- Al5NAs2P2 in R3m: PET-OMat-S (machine-learned potential) C44 34.49 GPa, ν (Hill average) 0.331, empirical Vickers hardness estimate 4.699 GPa, polycrystalline longitudinal sound velocity 6.369 km/s, transverse acoustic velocity v_T in polycrystalline form 3.198 km/s, Debye characteristic temperature from elastic data 395.5 K
- Fe3GaIn2 in P4/mmm: DFT-PBEsol density ρ 8.965 g/cm³, average nearest-neighbor distance ⟨d_NN⟩ 2.573 angstrom, lattice constant a 3.084 angstrom, lattice constant c 9.089 angstrom, average In-site bond length (8 nearest neighbors) 2.750 angstrom
- In4AsPSb2 in I-4, +1.5% shear strain between [001] and [110]: DFT-HSE06 average nearest-neighbor distance ⟨d_NN⟩ 2.647 angstrom, shortest P nearest-neighbour distance 2.575 angstrom, distance from phosphorus to the furthest atom in its first coordination sphere 2.588 angstrom
- Cu2SnTe3 in #9, Cc-ordered: DFT-PBEsol V/N 28.0 Å³/atom
- ZrNb2WSe8 in Pmm2: DFT (LDA) (remark: doubtful: it includes the strain energy of another functional's geometry) E_form -0.84 eV atom⁻¹
- Pb2SnTi3O9 in #65: WC calculated E_g (direct) 1.332 eV
- Zr3S5Te in #156: rev-vdW-DF2 DOS within ~0.2 eV of E_F 0.219 states/eV per atom
- Co2PtFe8 in #12: EAM (force field) VRH shear modulus G 82.16 GPa, isotropic Young's modulus in the Voigt–Reuss–Hill (VRH) scheme 217.1 GPa, ν (Hill average) 0.321, polycrystalline longitudinal sound velocity 5.588 km/s, transverse acoustic velocity v_T in polycrystalline form 2.869 km/s, Debye characteristic temperature from elastic data 424.0 K
- C5FeS5 in #15: DFT-HSE06 calculated E_g (direct) 2.914 eV, hole conductivity effective mass (directional harmonic mean) 2.006 m_0
- Fe3Ir3Co8 in #65, [010] axis strained by +3%, remaining dimensions unchanged: DFT-PBEsol DOS within ~0.4 eV of E_F 1.246 states/eV per atom, near-E_F spin polarization -25.00 %, maximum spin magnetic moment on a single atom 2.659 Bohr magnetons, E(ε) − E(0) 8.605 meV per atom, uniaxial normal stress (compression negative) 8.220 GPa
- Mo3CrAl2C2 in #156: BEEF-vdW E_form -0.18 eV atom⁻¹
- B2 CuTi in Pm-3m: DFT-PBEsol DOS within ~0.2 eV of E_F 0.908 states/eV per atom, average band velocity magnitude at E_F 2.831 10⁵ m/s, near-E_F spin polarization -1.69 %, maximum spin magnetic moment on a single atom 0.585 Bohr magnetons
- Ti5VFe6 in #71: v2-sregTM magnetic moment per atom 0.00 μ_B/atom
- platinum disulphide in #166, under 2 GPa pressure: HSE06+D3 V/N 20.6 Å³/atom; vs measured: PtS2 (P-3m1) at ambient pressure: volume = 18.26 Å³/atom (diffraction)
- MgZn3S2Se2 in Cmm2: MACE-MPA-0 (machine-learned potential) compression modulus 59 GPa
- Zr6PdSe2 in #189, under 5 GPa pressure: DFT-r2SCAN dilatation ΔV/V -3.593 %
- Ba2RuFeO6 in Fm-3m: AM05 magnetic moment per atom 0.68 μ_B/atom
- Mg2Hg2ZnSe5 in #160: DFT-r2SCAN V/N 26.9 Å³/atom
- CsHgTlCl6 in P312, +2% uniaxial strain along [11-20]: DFT-HSE06 m_e* 0.85 m_0
- LaPtSi2 in #63: DFT-r2SCAN DOS within ~0.2 eV of E_F 0.437 states/eV per atom
- Co2AlGa2 in #164, in the Co2AlSi2 lattice: DFT (LDA) DOS within ~0.2 eV of E_F 0.711 states/eV per atom
- V6WPd in #47: DFT-HSE06 calculated E_gap 0.00 eV
- Zn4SSe3 in #38, [010] axis strained by -1.5%, remaining dimensions unchanged: DFT-PBEsol hole conductivity effective mass (directional harmonic mean) 0.278 m_0, E(ε) − E(0) 2.009 meV per atom, uniaxial normal stress (compression negative) -1.795 GPa
- MoWCoNi2Si4 in #5, under 4 GPa pressure: r²SCAN+SOC DOS within ~0.4 eV of E_F 0.448 states/eV per atom